First-principles data

At the MACE-MPA-0 (machine-learned potential) level, Ag2HgSiS4 [Pmn21] (-4.5% biaxial strain in the (001) plane) shows a cell volume per atom of 22 Å^3/atom. At the DFT-HSE06 level, PbSiGe2 [Pmm2] shows a cell volume per atom of 26 Å^3/atom. At the SCAN level, FrLiHgSe2 [I-4m2] shows a cell volume per atom of 29 Å^3/atom. At the SevenNet-0 (machine-learned potential) level, ordered SrZr0.5Hf0.5O3 [#12] shows a cell volume per atom of 14 Å^3/atom. According to PET-OMat-S (machine-learned potential), Sn8Si7C [#160] has a cell volume per atom of 26 Å^3/atom. According to DFT-HSE06, CdPt2Mo [#123] has a cell volume per atom of 16 Å^3/atom. At the PET-OMat-S (machine-learned potential) level, ordered LiIn0.5Ga0.5Te2 [#121] shows a cell volume per atom of 32 Å^3/atom. At the DFT-HSE06 level, zircon-type lutetium orthovanadate [#141] shows a cell volume per atom of 13 Å^3/atom. In experiments on LuVO4 (I41/amd), the volume is 12.80 Å³/atom (298 K, diffraction). According to DFT-PBEsol, Hf2Co3Ni4 [C2/m] has a cell volume per atom of 12 Å^3/atom. According to vdW-DF-C09, 2H-copper aluminum oxide (uniaxial strain ε = +2.4% along [11-20]) has a cell volume per atom of 10 Å^3/atom. Experimentally, unstrained CuAlO2 (P63/mmc) has a volume of 9.99 Å³/atom (diffraction). At the DFT-r2SCAN level, NiCo2NbSi5 [#156] (uniaxial strain ε = +1% along [1-100]) shows a cell volume per atom of 13 Å^3/atom. At the DFT-PBEsol level, RuAg2O2F4 [C2/m] (-3% biaxial strain in the (010) plane) (remark: doubtful: it relaxed to a cell whose proportions differ from the given one's by over 8%) shows a cell volume per atom of 15 Å^3/atom. At the r2SCAN+SOC level, ZnPt2Ca2 [#71] shows a cell volume per atom of 21 Å^3/atom. According to optPBE-vdW, Pd5Pt2Co3 [#123] has a cell volume per atom of 14 Å^3/atom. At the PET-MAD-S 1.6 (machine-learned potential) level, PdScLiGe [#215] (biaxial ε_∥ = -1.5%, (111) plane) shows a cell volume per atom of 16 Å^3/atom. According to DFT-PBEsol, MnO2 [Pnnm] (+1% biaxial strain in the (001) plane) has a cell volume per atom of 9 Å^3/atom. Measurements on unstrained MnO2 (P42/mnm) find a volume of 9.21 Å³/atom (diffraction). According to HSE06+D3, GeH2ClI [#33] (at 6 gigapascals) has a cell volume per atom of 18 Å^3/atom. According to HSE06+D3, C12H24N2Se2 [#2] has a cell volume per atom of 9 Å^3/atom. At the r2SCAN+rVV10 level, ordered Sr0.5Ca0.5Co2N2 [#97] shows a cell volume per atom of 14 Å^3/atom. According to PET-MAD-S 1.6 (machine-learned potential), In2Ir [#70] (biaxial ε_∥ = +1.5%, (001) plane) has a cell volume per atom of 20 Å^3/atom. According to DFT-r2SCAN, Au3Ti2 [#63] has a cell volume per atom of 17 Å^3/atom. At the SevenNet-l3i5 (machine-learned potential) level, CuTa3Nb2Ru6 [P4mm] shows a cell volume per atom of 16 Å^3/atom. According to GFN1-xTB (tight binding), SnSi8C [#160] (at 3 gigapascals) has a cell volume per atom of 20 Å^3/atom. At the DFT-PBEsol level, Mg2Sn2PbTe5 [#107] (uniaxial strain ε = +2% along [110]) shows a cell volume per atom of 30 Å^3/atom.